Computed values

formula; symmetry; case; theory; remark; result; expt.
CdHg5Te6; P1; -; PBEsol; -; effective mass of electrons 0.41 m_e; -
Hf2TiCN2; P3m1; +0.5% (11-20) biaxial strain; SevenNet-l3i5 (machine-learned potential); -; average volume per atom 11.4 Å^3/atom; -
Y3AlN4; Cmmm; Imma ordering; PET-MAD-S 1.6 (machine-learned potential); -; ΔHf -1.64 eV/atom; -
Y; Im-3m; under 6 GPa; PBE; -; average volume per atom 29.1 Å^3/atom; Y (P63/mmc) at ambient pressure: volume = 33.01 Å³/atom (diffraction)
H2CdSiO4; Pm; -; GW (G0W0@PBEsol); -; computed bandgap energy 4.16 eV; -
ZrMoN2; P-6m2; +1% (0001) biaxial strain; LDA; -; "D(E) averaged from about 0.2 eV below to about 0.2 eV above EF 0.274 states/eV per atom; average band velocity magnitude at EF 2.397 10⁵ m/s"; -
NbSe2; -; 2D sheet, uniaxial strain εyy = +1.5%, y in-plane and ⊥ shortest lattice vector; MACE-MPA-0 (machine-learned potential); -; "strain energy Es 1.665 meV per atom; uniaxial stress as force per unit width (positive for tension) 1.011 N/m"; -
Y2O3; C2/m; at 2 GPa; PBEsol; -; "calculated density 5.736 g/cm^3; mean NN distance 2.249 Å; shortest distance between yttrium and a neighbouring atom 2.179 Å"; Y2O3 (bcc, Ia-3) at ambient pressure: density = 5.03 g/cm³
T′-La2PdO4; I4/mmm; -; MACE-MPA-0 (machine-learned potential); -; average volume per atom 14.9 Å^3/atom; volume = 14.82 Å³/atom (diffraction)
GeSSe; -; 2D sheet; WC; -; computed bandgap energy 0.00 eV; -
TlGaTe2; I4/mcm; -; LDA; -; min. optical phonon freq. at Γ (imag. as negative) 24.13 1/cm; -
Ta2Si3C3Sn2; R3m; -; LDA; -; ΔHf 0.42 eV/atom; -
Ti2Ga; P63/mmc; -; PBE; -; "a-axis length 4.531 Å; c lattice constant 5.471 Å; calculated density 5.650 g/cm^3; mean NN distance 2.656 Å"; a = 4.51, c = 5.5 Å (Ni2In type, approximate composition, X-ray diffraction)
PbSi4Ge5; I-4m2; +2% (001) biaxial strain; PBEsol+SOC; -; D(E) averaged from about 0.2 eV below to about 0.2 eV above EF 0.062 states/eV per atom; -
ZrW2N3; P-3m1; -; r²SCAN; doubtful: it includes the strain energy of another functional's geometry; ΔHf -0.53 eV/atom; -
W2SeTe3; P-3m1; at 1 GPa; PBE+D3(BJ); -; "a-axis length 3.420 Å; c lattice constant 26.67 Å; calculated density 10.20 g/cm^3; mean NN distance 2.656 Å; smallest first-neighbour distance of tellurium 2.705 Å; longest Te–X distance (X = first-shell neighbor) 2.712 Å"; -
2H-WSe2; P63/mmc; -1.6% (0001) biaxial strain; PBE+D3(BJ); -; static relative permittivity 13.3; unstrained WSe2 (P63/mmc): static permittivity = 16 (in the basal plane)
AuCu5Sn6; P-3m1; [0001] axis strained uniaxially by +1.5%; r²SCAN; -; "D(E) averaged from about 0.4 eV below to about 0.4 eV above EF 0.310 states/eV per atom; strain energy Es 1.613 meV per atom; uniaxial stress (+ tensile, − compressive) 1.923 GPa"; -
Ru3Ni; Pmmm; -1% (001) biaxial strain; LDA; -; "D(E) averaged from about 0.2 eV below to about 0.2 eV above EF 1.206 states/eV per atom; average band velocity magnitude at EF 3.792 10⁵ m/s"; -
TaNiAl; Cmmm; -; PBEsol; -; D(E) averaged from about 0.2 eV below to about 0.2 eV above EF 0.781 states/eV per atom; -
Bi2Se; P-3m1; [11-20] axis strained uniaxially by +2.4%; GFN1-xTB (tight binding); doubtful: it relaxed to a cell whose proportions differ from the given one's by over 8%; "strain energy Es -3.614 meV per atom; uniaxial stress (+ tensile, − compressive) 0.722 GPa"; -
MgZnO2; P3m1; -1% (10-10) biaxial strain; PBE; doubtful; harmonic mean of the directional hole effective masses 0.765 m_e; -
TiAsCl; P3m1; -; GW (G0W0@PBEsol); -; computed smallest valence-to-conduction band gap at the same k-point 1.198 eV; -
Mg3Li2Au; P-3m1; -; PET-OMat-S (machine-learned potential); -; average volume per atom 18.3 Å^3/atom; -
CoCuAl3; P3m1; +2% (11-20) biaxial strain; CHGNet 0.3.0 (machine-learned potential); -; "strain energy Es 3.953 meV per atom; average in-plane stress (tensile positive) 2.204 GPa"; -
In2Fe2CSe; P4mm; +1.6% (001) biaxial strain; PBEsol; -; average volume per atom 17.5 Å^3/atom; -
CdPbS2; Pmmn; -; PBEsol; -; computed bandgap energy 0.59 eV; -
Ti2MnIr; P4/mmm; cell parameters taken from Ti2MnCo; PBEsol; -; "D(E) averaged from about 0.2 eV below to about 0.2 eV above EF 0.211 states/eV per atom; average band velocity magnitude at EF 4.192 10⁵ m/s"; -
CdSiCS; P3m1; -1.5% uniaxial strain along [0001]; PBEsol; -; effective mass of electrons 0.32 m_e; -
Pb8S6SeTe; R-3m; [0001] axis strained uniaxially by -1%; PET-OMAD-S (machine-learned potential); -; average volume per atom 26.9 Å^3/atom; -
NiSi; Cmmm; -; PBE; doubtful: it includes the strain energy of another functional's geometry; ΔHf -0.26 eV/atom; NiSi (Pnma): formation enthalpy = -20.5 kcal/mol (298 K)
CsLaSi4; Pmmm; -; PBE; -; D(E) averaged from about 0.2 eV below to about 0.2 eV above EF 0.310 states/eV per atom; -